crystal, symmetry, system, theory, result, experiment
Ba2Cu2O3, C2/m, -, r²SCAN, net magnetization 0.00 μ_B/atom, -
Pb2La4I2Cl, P-3m1, -, rev-vdW-DF2, E_f -1.18 eV/atom, -
CrVO4-type indium orthovanadate, -, -, "r2SCAN, from the elastic constants", compressional wave speed in the polycrystal 5.61 km s⁻¹; shear-wave speed in the polycrystal 3.10 km s⁻¹; elastic Debye temperature 429 K, -
Y2Rh3Ga9, Cmcm, (010) surface, r²SCAN, work function Φ 3.74 eV, -
AgCu2PS4, I-42m, (112) surface plane, r²SCAN, surface formation energy 0.39 J/m2, -
Zn2GaO2N, P6_3mc, -, r²SCAN, bulk modulus B 166 GPa, -
LuInO3, Ibca, -, r2SCANh, calculated energy band gap 3.45 eV, -
YNiC, P4_2/mmc, -, r²SCAN, minimum over directions of the r2SCAN phonon-limited resistivity ρ at 300 K 6.15 μΩ-cm; ratio of the largest to the smallest principal resistivity calculated with r2SCAN 16.22; Ziman resistivity ρ_e-ph at T = 77 K (r²SCAN) 1.02 μΩ-cm; temperature coefficient of the phonon-limited resistivity at 300 K in r2SCAN 0.417 % per K; Drude relaxation time at 300 K (r2SCAN) 40.9 fs; ħω_p (r²SCAN) 3.66 eV, -
Sr2RhHfO6, C2/m, (111) surface plane, r²SCAN, surface formation energy 1.42 J/m2, -
cation-ordered wurtzite Zn3WN4, -, -, G0W0 with spin-orbit coupling, calculated energy band gap 3.77 eV, "band gap 4.0 eV (powder, diffuse reflectance)"
Zn3Al2, R-3m, (01-18) surface, r²SCAN, surface formation energy 0.79 J/m2, -
Li2SiSe3, Cmc21, -, r²SCAN, density ρ 3.35 g/cc; energy relative to the most stable decomposition products 9 meV/atom; E_coh per atom 3.57 eV/atom, -
Mn5V4O12, C2/c, -, r2SCAN+U, bulk modulus B 161 GPa, -
GaAlAsP, R3m, -, HSE06, "κ_L along the highest-κ_L direction (BTE, HSE06, 300 K) 53.05 W/mK", -
BaGa2B2O7, Cmcm, -, r²SCAN, density ρ 4.59 g/cc; energy relative to the most stable decomposition products -7 meV/atom; E_coh per atom 5.90 eV/atom, -
AgZnGaTe3, C222_1, "temperature: 300, mass of: Te, mass: 32.1", "Boltzmann equation in the hybrid HSE06, with Te's mass set to 32.1", "⟨κ_l⟩ (300 K, BTE, HSE06, one element assigned a different mass) 3.70 W/mK; lattice thermal conductivity along the most conductive direction at 300 K from the Boltzmann transport equation (HSE06, atomic mass of one element changed) 3.99 W/mK; smallest principal value of the HSE06 BTE lattice thermal conductivity tensor at 300 K with the mass of one element artificially altered 3.44 W/mK; lattice thermal conductivity anisotropy ratio κ_max/κ_min at 300 K (BTE, HSE06, one element's mass changed) 1.16; average isotopically pure lattice thermal conductivity at 300 K (BTE, HSE06, atomic mass of one element changed) 3.74 W/mK; average fractional linewidth Γ/ω at T = 300 K from the HSE06 phonon BTE with a fictitious mass for one atomic species 1.31 %", -
Na2CuAs, Cmcm, -, strained cells' stresses (r2SCAN+rVV10), longitudinal (P-wave) modulus fed into AMSET 65 GPa, -
KLiP2O6, C2/c, (021) surface plane, r²SCAN, surface formation energy 0.49 J/m2, -
Ba5Bi3F, Pnma, -, HSE06, calculated minimum vertical gap between the valence and conduction bands 1.32 eV, -
Sc2HfO5, Cmc21, -, HSE06, "phonon thermal conductivity along a at 300 K from the BTE with HSE06 force constants 14.23 W/mK; HSE06 phonon thermal conductivity in the b direction at 300 K from Boltzmann transport theory 10.20 W/mK; c-axis lattice thermal conductivity at 300 K from the Boltzmann transport equation with HSE06 13.68 W/mK; cutoff MFP giving half of the total lattice thermal conductivity at 300 K by the BTE with the HSE06 hybrid functional 102.5 nm; isotopically pure mean κ_L at 300 K (HSE06, BTE) 12.73 W/mK; τ_4ph⁻¹/τ_tot⁻¹ for heat-carrying phonons at T = 300 K (HSE06, Boltzmann equation) 4.2 %", -
MAX-phase Ta2GaC, -, -, "r2SCAN, from the Fermi surface", ⟨ω_p⟩ 4.98 eV, -
In2V2O7, Fd-3m, -, r²SCAN, E_f -2.20 eV/atom, -
HgZn2S3, Fdd2, -, r2SCAN+rVV10, volume per atom 21.2 Å^3/atom, -
MgAl2Se4, R-3m, -, "r2SCAN+rVV10, without spin-orbit coupling, over all directions", CBM effective mass 0.21 m_0, -